Computed values

| formula | space group | system | observed | theory | remark | result |
|---|---|---|---|---|---|---|
| monoclinic SnBi$_4$S$_7$ | Cm | -1.5% uniaxial strain along [100] | - | DFT (PBEsol) | - | calculated smallest direct gap 0.240 eV |
| orthorhombic Ba$_3$CdO$_4$ | Cmmm | on the lattice of Ba3SrO4 | - | revM11 | - | calculated smallest direct gap 8.152 eV |
| monoclinic NaLiMgZrSe$_4$ | P2/m | -0.5% uniaxial strain along [100] | - | revPBE0 | - | calculated smallest direct gap 2.060 eV |
| C12H12F12 | P-1 | - | - | DFT-LDA | - | calculated smallest direct gap 6.108 eV |
| rhombohedral Tl$_2$PbMo$_2$O$_8$ | R$\bar{3}$m | - | - | HSE06 hybrid DFT | - | calculated smallest direct gap 4.346 eV |
| Mg3N2 | P-3m1 | - | Mg3N2 (Ia-3): band gap = 2.8 eV | TM | - | calculated smallest direct gap 1.733 eV |
| CdI2-type SiS$_2$ | - | - | - | r²SCAN+D3(BJ) | - | calculated smallest direct gap 2.342 eV |
| cubic La$_2$Pd$_2$O$_7$ | Fd$\bar{3}$m | on the lattice of La2Ni2O7 | - | HSE06 hybrid DFT | - | calculated smallest direct gap 2.856 eV |
| monoclinic SnGa$_4$S$_7$ | Pc | - | band gap = 3.1 eV | HSE06 hybrid DFT | - | calculated smallest direct gap 3.485 eV |
| trigonal Ba$_2$PbS$_3$ | P$\bar{3}$m1 | - | - | HSE06 hybrid DFT | - | calculated smallest direct gap 2.825 eV |
| cubic Na$_3$SbSe$_4$ | - | - | - | r2SCAN meta-GGA | - | calculated smallest direct gap 1.404 eV |
| cubic Sr$_2$ZrTiO$_6$ | Fm$\bar{3}$m | - | - | HISS | - | calculated smallest direct gap 4.767 eV |
| NaScSSe | R3m | - | - | r2SCAN meta-GGA | - | calculated smallest direct gap 2.461 eV |
| orthorhombic BrI | Cmcm | -3% biaxial strain in the (001) plane | - | HSE06+D3 | - | calculated smallest direct gap 2.443 eV; energy relative to the unstrained cell 2.035 meV/atom; mean in-plane stress, positive in tension -0.213 GPa |
| orthorhombic CaZrO$_3$ | - | +2.4% biaxial strain in the (010) plane | - | DFT-LDA | - | calculated smallest direct gap 3.751 eV |
| monoclinic Sc$_2$GeSe$_4$ | C2/m | - | - | HSE06 hybrid DFT | - | calculated smallest direct gap 1.653 eV |
| rhombohedral Cd$_3$ZnS$_4$ | R$\bar{3}$m | at 4 GPa | - | DFT (PBEsol) | doubtful: the gap is so narrow that the bands may be crossed or inverted | calculated smallest direct gap 0.070 eV |
| monoclinic Pt$_5$S$_5$O$_3$ | Cm | - | - | HSEsol | - | calculated smallest direct gap 1.132 eV |
| HgInTeI | P3m1 | +1.6% biaxial strain in the (0001) plane | - | DD-RSH-CAM | - | calculated smallest direct gap 1.398 eV |
| tetragonal BaSrLi$_2$S$_2$F$_2$ | P4mm | - | - | r2SCAN meta-GGA | - | calculated smallest direct gap 4.046 eV |
| rhombohedral Te$_2$Se | R3m | +2.4% biaxial strain in the (0001) plane, other dimensions held | - | M05-2X | - | calculated smallest direct gap 2.717 eV |
| monoclinic KFeSe$_2$ | C2/c | +1.5% biaxial strain in the (001) plane | - | DFT-LDA | - | calculated smallest direct gap 0.515 eV |
| tetragonal CsBe$_4$As$_3$ | P4/mmm | - | - | PBEsol+D3(BJ) | - | calculated smallest direct gap 0.770 eV |
| tetragonal BeHgSiSe$_4$ | I$\bar{4}$ | on the lattice of BeHgGeSe4 | - | MN15-L | - | calculated smallest direct gap 1.983 eV |